When 6H-perovskite Ba₃BiRu₂O₉ is calculated with r²SCAN, the V/N is 15.1 Å3/atom. In experiments on it, the volume is 15.02 Å³/atom (293 K, diffraction).